Simulation summary

Within HSE, MgHg2Zn3Te6 [P3m1] (-3.6% biaxial strain in the (10-10) plane, other dimensions held) is found to have a computed energy band gap of 1.34 eV. NOClF4 [I4cm] was studied in GLLB-SC, where its computed energy band gap equals 3.77 eV. Within revM11, C7BrF4N [Pna2_1] (at 2 GPa) is found to have a computed energy band gap of 9.18 eV. Within HSE, CoPd4Ni2Ag [P4mm] is found to have a computed energy band gap of 0.00 eV. Within optPBE-vdW, Cs2KMoBr6 [Fm-3m] is found to have a computed energy band gap of 1.50 eV. Ag7Ge [Fm-3m] (+0.5% biaxial strain in the (001) plane) was studied in vdW-DF2, where its computed energy band gap equals 0.00 eV. GdY3Al4O12 [Pm] was studied in HISS, where its computed energy band gap equals 8.24 eV. Ag3AsO4 [P-43n] (-3% biaxial strain in the (001) plane) was studied in GGA-PBEsol, where its computed energy band gap equals 0.00 eV. Experiment gives unstrained Ag3AsO4 (P-43n) a band gap of 1.6 eV (powder). Within rev-vdW-DF2, 3R-GaSe is found to have a computed energy band gap of 0.65 eV. When it is measured, the band gap is 2.0 eV. Zn4SnSiO8 [P3m1] was studied in HSE, where its computed energy band gap equals 3.12 eV. Within rVV10, C10H8I2N2Ni [C2/c] (on the lattice of C10H8I2N2Pt) is found to have a computed energy band gap of 1.07 eV. Within DFT-LDA, BaSi2 [P4332] (+2.4% biaxial strain in the (001) plane) is found to have a computed energy band gap of 0.00 eV. In experiments on unstrained BaSi2 (orthorhombic BaSi2 type, Pnma), the band gap is 1.3 eV (300 K, indirect). C2HgN2O2 [Cmce] was studied in HSE06+D3, where its computed energy band gap equals 5.04 eV. When it is measured, the optical gap is 4.4 eV (optical measurement). Within GGA-PBEsol, Ga2AlAs3 [Cmc21] (-0.5% uniaxial strain along [100]) is found to have a computed energy band gap of 0.80 eV. Ti4SnS10 [C2/m] was studied in mTASK, where its computed energy band gap equals 0.91 eV. Pd4In3Sn2 [C2/m] was studied in vdW-DF-cx, where its computed energy band gap equals 0.00 eV. Ta3Ni4 [I4/mmm] (+1.6% biaxial strain in the (110) plane, other dimensions held) was studied in HSE, where its computed energy band gap equals 0.00 eV. Within HSE, SnSeO [P3_1] (-0.5% biaxial strain in the (0001) plane) is found to have a computed energy band gap of 2.08 eV. TiNb6Al [Amm2] was studied in r²SCAN, where its computed energy band gap equals 0.00 eV. Within MVS, SiTe [Imma] is found to have a computed energy band gap of 0.00 eV. When SiTe (amorphous) is measured, the optical gap is 1.24 eV (mobility edge to mobility edge transition, pump-probe reflectivity). Within RS-DDH, Ba5P2OSe [P4/mmm] is found to have a computed energy band gap of 1.27 eV. Within GGA-PBEsol, K6Na6BiAs3 [Cm] (remark: doubtful: the gap is so narrow that the bands may be crossed or inverted) is found to have a computed energy band gap of 0.03 eV. B4BiAsSb2 [Amm2] (-1.6% biaxial strain in the (001) plane) was studied in evGW0@r2SCAN, where its computed energy band gap equals 0.82 eV. Within TM, Sb2Al2NAs3 [P-4m2] is found to have a computed energy band gap of 0.00 eV. Within HISS, C6H5ClN2 [P-1] (at 6 GPa) is found to have a computed energy band gap of 3.61 eV. Within GGA-PBEsol, Mg2Cu [Fm-3m] (on the lattice of Mg2Ni) is found to have a computed energy band gap of 0.00 eV. Experiment gives unstrained Mg2Cu (Fddd) a band gap of 0 eV (metallic, no gap). ErAgIn [P-62m] was studied in GGA-PBEsol, where its computed energy band gap equals 0.00 eV. TiPt2CoGe2 [P-6m2] (at 6 GPa) was studied in HSE, where its computed energy band gap equals 0.00 eV. MnPt6In [P4/mmm] was studied in r2SCAN+SOC, where its computed energy band gap equals 0.00 eV. Within HSE, WTa2Al8 [C2/m] is found to have a computed energy band gap of 0.00 eV. Within GGA-PBEsol, Pb4SSe2Te [Cmmm] (remark: doubtful: the gap is so narrow that the bands may be crossed or inverted) is found to have a computed energy band gap of 0.08 eV. Sr2YScAg4Zn4 [C2/m] (+1.12% shear strain between [001] and [010]) was studied in GGA-PBEsol, where its computed energy band gap equals 0.00 eV.